Calculated properties

Crystal  Symmetry  Case  Method  Remark  Result  measured
YGaGe  P63/mmc  -  PBEsol  -  V/N 19.9 Å3/atom  -
ErAgTe2  P-421m  at 1 gigapascals  HSE06  doubtful  theoretical energy band gap 1.48 eV  -
CaNiCl4  I4/mcm  -  HSE06  doubtful: two programs disagree under PBEsol  theoretical energy band gap 3.00 eV  -
ordered RbZn0.5Hg0.5F3  Fm-3m  -  r2SCAN  -  electron band mass 0.46 m_e  -
LaCoGa5  P4/mmm  -  MACE-MPA-0 (machine-learned potential)  -  bulk modulus B 74 GPa  -
PdS2  Pnnm  +2.4% biaxial strain in the (100) plane  HSE06  -  theoretical energy band gap 0.00 eV  unstrained PdS2 (Pbca): band gap = 0.7 eV
W2MoSe6  P-6m2  (0001) in-plane biaxial strain of -1.5%  r²SCAN+D3(BJ)  -  electron band mass 0.54 m_e  -
Ba2Ag2ZrSe4S  Cm  -  MS0  -  harmonic mean of the directional hole effective masses 0.402 m_e  -
YAgPb  P63/mmc  -  PBEsol  -  lowest zone-center optical phonon frequency (negative if imaginary) -86.85 1/cm  -
Ta5C4N  R-3m  -  WC  -  theoretical energy band gap 0.00 eV  -
Hf4CoNi3Ge4  I-42m  +2% biaxial strain in the (001) plane  r2SCAN  -  electronic density of states near the Fermi level (within about 0.4 eV) 0.620 states/eV per atom; energy relative to the unstrained structure 9.357 meV per atom; mean in-plane stress σ_∥ (positive = tensile) 4.787 GPa  -
TaMoCo2  P21/m  -  MACE-MPA-0 (machine-learned potential)  -  bulk modulus B 239 GPa  -
Cr8N  P42/mnm  -  PET-OMat-S (machine-learned potential)  -  lowest zone-center optical phonon frequency (negative if imaginary) 115.4 1/cm  -
InB4P3As2  R3m  -  rev-vdW-DF2  -  theoretical energy band gap 0.00 eV  -
Mn2C  Pnnm  -  r2SCAN  -  electronic density of states near the Fermi level (within about 0.2 eV) 0.444 states/eV per atom; spin polarization P close to the Fermi level -13.65 %; largest atomic spin magnetic moment 2.761 μB  -
AuPAs  P213  -  PBEsol  -  V/N 18.6 Å3/atom  -
Nb2Ti3Mo4  P-3m1  -  HSE06  -  theoretical energy band gap 0.00 eV  -
CdHg2S2Se  R3m  (0001) in-plane biaxial strain of -0.75%  PBEsol  -  theoretical energy band gap 0.00 eV  -
Ni5InSn2  R3m  at 2 GPa  SevenNet-0 (machine-learned potential)  -  V/N 15.2 Å3/atom  -
Hf2NiRh  P4/mmm  -  PBEsol  -  formation enthalpy -0.64 eV/atom  -
β-PbO  Pbcm  -0.8% uniaxial strain along [001]  HSE06+D3  -  V/N 20.0 Å3/atom  unstrained PbO (Pbcm): volume = 19.22 Å³/atom (diffraction)
C4Si  R3m  +2.4% uniaxial deformation along [0001], cell otherwise fixed  mTASK  -  theoretical direct band gap 3.723 eV  -
C3H3N3S3  P-1  -  HSE06+D3(BJ)  without LO-TO splitting  maximum zone-center phonon frequency (no LO-TO splitting) 3408 1/cm  -
PuGa2  P6/mmm  -  rMS-RPBEl  -  magnetic moment 1.91 μB/atom  -